Formula	Space group	Case	Method	Remark	Result	observed
Li4O5W	P-1	-	r2SCAN, Reuss's bound at 300 K	-	r2SCAN Reuss-averaged bulk modulus at room temperature 75.6 GPa	-
LaSbTeZn	P-3m1	-	r2SCAN+rVV10	-	ΔE_f -0.95 eV per atom	-
Cr2NiO4	Imma	-	r2SCAN+U	-	elastic shear modulus 65 GPa; modulus of elasticity 174 GPa	-
CaLi3N4SiY	C2/m	-	DFT (r2SCAN)	-	elastic shear modulus 91 GPa; modulus of elasticity 214 GPa	-
AlCdCuTe3	Cm	-	r2SCAN+rVV10	-	theoretical density 5.52 g/cc; signed distance to the hull of all other phases (positive above) 16 meV/atom; E_coh per atom 3.21 eV per atom	-
Pd2ScTi(331) slab	Fm-3m	-	DFT (r2SCAN)	-	WF 3.51 eV	-
H3LiNO3P	R3	-	DFT (r2SCAN)	-	volume 10.1 Å3/atom	-
AgC2KN2	P-31c	-	DFT (r2SCAN)	-	hole self-trapping energy 0.41 eV; hole polaron level above the VBM 0.79 eV	-
WMoAs4Te4	Pmma	-	DFT (r2SCAN)	-	effective electron mass m_n* in the direction of lowest mass 0.44 m_e; effective electron mass m_n* in the direction of largest mass 0.76 m_e; interband spacing to the next-higher band at the electron band edge 0.31 eV; minimum energy separation to the next conduction band for states near the CBM 0.00 eV; energy separation between the CBM and the opposite-spin conduction band edge 0.00 eV; effective hole mass m_h* along the direction of smallest mass 1.30 m_e	-
In9Sn7PTe15	R-3m	-	r2SCAN+rVV10	-	volume 29.9 Å3/atom	-
Co2Er4INiSi3	P-6m2	-	DFT (r2SCAN)	-	bulk elastic modulus 80 GPa	-
La4Nd2O9(0001) slab	P-3m1	-	DFT (r2SCAN)	about 0.4 eV less on a face of like energy; 4f levels left out	E_vac − E_VBM (semilocal DFT) 5.70 eV; χ (semilocal DFT) 1.47 eV	-
Li4Sb	I4/m	-	r2SCAN+rVV10	-	theoretical density 2.77 g/cc; signed distance to the hull of all other phases (positive above) 93 meV/atom; E_coh per atom 2.35 eV per atom; D(E_F) 0.27 per eV per atom	-
PdSn(20-21) slab	P63/mmc	-	DFT (r2SCAN)	-	WF 4.37 eV	-
Ni3Pt11	P2/m	-	DFT (r2SCAN)	-	elastic shear modulus 78 GPa; modulus of elasticity 210 GPa	-
Gd2Pd2O7	Imma	-	DFT (r2SCAN)	-	elastic shear modulus 91 GPa; modulus of elasticity 237 GPa	-
CdMg2Se2Te	Cmc21	Ag_{Cd} center	the study of a defect (r2SCAN+rVV10, against HSE06's band edges, with one trapped carrier's self-interaction removed)	-	defect formation energy at mid-gap under the most favorable growth conditions 0.59 eV	-
Al2As4SnZn	I-4	H_{i} center	DFT (r2SCAN)	-	volume change on inserting one H atom 15.3 Å^3; total magnetic moment of the cell with one extra H atom relative to the pristine cell 0.00 μB	-
O2Sr	C2/c	-	DFT (r2SCAN)	-	elastic shear modulus 33 GPa; modulus of elasticity 87 GPa	-
Pt2Zn	P-3m1	-	DFT (r2SCAN)	-	theoretical density 17.19 g/cc; signed distance to the hull of all other phases (positive above) 51 meV/atom; E_coh per atom 4.68 eV per atom; D(E_F) 0.42 per eV per atom	-
Ca4InIr	P-1	element: Ir	DFT (r2SCAN)	-	E_surf for the lowest-energy termination of the most easily formed face 0.55 J m-2; Ir fraction of the lowest-energy surface in top view 10 %	-
Ir2Mo3O12	Ia-3d	-	r2SCAN+U	-	calculated bandgap 1.62 eV	-
Al4CaGd2O12Si(101) slab	I41/acd	-	DFT (r2SCAN)	-	surface energy σ 1.82 J m-2	-
Fe2MnNi	P4/mmm	-	DFT (r2SCAN)	-	volume 12.3 Å3/atom	-
sodalite-type Al6Ca4O13	-	-	DFT-PBEsol	-	volume 14.7 Å3/atom	volume 15.12 Å³/atom (diffraction)
AlCNSi(010) slab	Pmn21	-	DFT (r2SCAN)	-	surface energy σ 2.34 J m-2	-
GeH8O16Si3Sr4	C2	-	HSE06 with spin-orbit coupling where it matters, over all directions	-	electron effective mass m* 0.49 m_e	-
Ge4La3Pd4	Immm	-	r2SCAN+rVV10	-	calculated bandgap 0.00 eV	band gap 0 eV (a metal, no gap)
Fe8Ga	C2/m	-	DFT (r2SCAN)	-	theoretical density 8.00 g/cc; signed distance to the hull of all other phases (positive above) 0 meV/atom; E_coh per atom 4.52 eV per atom; D(E_F) 0.42 per eV per atom	-
Hg6Mg8TiZn	Pmm2	-	DFT (r2SCAN)	-	elastic shear modulus 22 GPa; modulus of elasticity 59 GPa	-
BeMoN2(11-20) slab	R3m	-	DFT (r2SCAN)	-	valence band maximum below the vacuum level 4.11 eV	-
Rb2Lu2Ti3O10	Pc	-	DFT (r2SCAN)	-	bulk elastic modulus 89 GPa	-